AgSbS2 (Cc): theory against experiment

Band gap
- calculated, HSE06: 0.95 eV
- calculated, r²SCAN: 0.54 eV
- experiment: 1.72 eV (miargyrite, monoclinic, powder, diffuse reflectance spectroscopy)

Density
- calculated, r²SCAN: 5.28 g/cm³
- experiment: 5.25 g/cm³ (miargyrite, directly measured)
- experiment: 5.29 g/cm³ (miargyrite, calculated from X-ray cell)

Volume
- calculated, r²SCAN: 23.08 Å³/atom
- experiment: 23.17 Å³/atom (diffraction)